DFT results

CuBiS₂(112̄0) surface (space group R3̄m, #166), film 10.4 angstroms in thickness | DFT-HSE06 | calculated energy band gap 1.35 eV; vs experiment: bulk CuBiS2 (Pnma): band gap = 1.65 eV (approximate value)
Y₄In₅Se₃ (space group C2/m, #12) | mBEEF | calculated energy band gap 0.00 eV
Ti2I5Br (space group Amm2) | HSE12s | calculated energy band gap 1.55 eV
FePd₂Zn, (110)-cut slab, ~8 Å thick, outermost Zn replaced by In | vdW-DF-cx | calculated energy band gap 0.00 eV
TaV₅N₁₀ (space group Cm, #8) | DFT-HSE06 | calculated energy band gap 1.09 eV
Ir₄Co₅ (space group I4/mmm, #139) | DFT-HSE06 | calculated energy band gap 0.00 eV
Sr₃Zr₂PbO₉ (space group P3̄m1, #164) | SCAN | calculated energy band gap 3.53 eV
Ba₄Ca₈Al₃Pb (space group Cm, #8) | DFT-HSE06 | calculated energy band gap 0.00 eV
TaO₂ (tantalum(IV) oxide) (space group P2₁/c, #14), (001) slab, film 10.1 angstroms in thickness | DFT-r2SCAN | calculated energy band gap 0.73 eV; vs experiment: TaO2 (P42/mnm): band gap = 0.3 eV (film, spectroscopic ellipsometry)
SrCaSi(110) surface (space group F4̄3m, #216), film 10.4 angstroms in thickness | MS-PBEl | calculated energy band gap 0.64 eV
TaPtS₂Se₂ (space group Cm, #8) | HSE06+D3(BJ) | calculated energy band gap 0.00 eV
Zr2Sc4CoBi2 (space group Amm2) | DFT-r2SCAN | calculated energy band gap 0.00 eV
Ti2PtS4Se2 (space group Cm) | HSE06+D3 | calculated energy band gap 1.01 eV
Sc₂IrAg (space group Fm3̄m, #225) | TASK | calculated energy band gap 0.00 eV
Y₃CoAl₃Sn₂ (space group P6̄2m, #189) | DFT (LDA) | calculated energy band gap 0.00 eV
ScNi₄As₂(001) surface (space group P4₂/mnm, #136), film 9.3 angstroms in thickness | HISS | calculated energy band gap 0.00 eV
Ba₅Sr₃Ca₂Zn₂ (space group Imm2, #44) | DFT-r2SCAN | calculated energy band gap 0.00 eV
W2S3Te (space group C2/m) | r²SCAN-L | calculated energy band gap 0.76 eV
CuHg₂InSe₄(010) surface (space group Cm, #8), film 6.3 angstroms in thickness | DFT-r2SCAN | calculated energy band gap 0.88 eV
Ta₄WMo(110) surface (space group P4/mmm, #123), film 4.5 angstroms in thickness | DFT (LDA) | calculated energy band gap 0.00 eV
LaH₂I (space group P3̄m1, #164) | MS-PBEl | calculated energy band gap 2.56 eV
Cu2SiS3, (010) film, about 11 Å thick (on the ordered crystal's own axes), with Se for the outermost S | HSEsol | calculated energy band gap 1.05 eV
Ca₅S₄Se(010) surface (space group C2/m, #12), film 4.0 angstroms in thickness | DFT-r2SCAN | calculated energy band gap 3.26 eV
Cu₃Au₂Sn (space group C2, #5) | DFT-HSE06 | calculated energy band gap 0.00 eV
LiAg₃Ru₂O₆(010) surface (space group C2/m, #12), film 4.4 angstroms in thickness | HSE12 | calculated energy band gap 0.75 eV; vs experiment: bulk LiAg3Ru2O6 (C2/m): band gap = 0.1 eV (powder, optical conductivity)
Mg₂AgGaSe₄ (space group I4̄2m, #121) | DFT-PBEsol | calculated energy band gap 1.33 eV
IrNiSi (space group P4/nmm) | DFT (LDA) | calculated energy band gap 0.00 eV
ZrCoCu₂(100) surface (space group I4/mmm, #139), film 7.2 angstroms in thickness | DFT-HSE06 | calculated energy band gap 0.00 eV
LaAu, (001)-cut slab, ~9 Å thick, outermost Au replaced by Ag | DFT-HSE06 | calculated energy band gap 0.00 eV
ZrMn₂B₂ (space group I4/mmm, #139) | HISS | calculated energy band gap 0.00 eV
Ba₃CaMg(001) surface (space group Cmcm, #63), film 12.5 angstroms in thickness | HSEsol | calculated energy band gap 0.00 eV
HfRh₂Al₅(100) surface (space group I4/mmm, #139), film 10.1 angstroms in thickness | DFT-HSE06 | calculated energy band gap 0.00 eV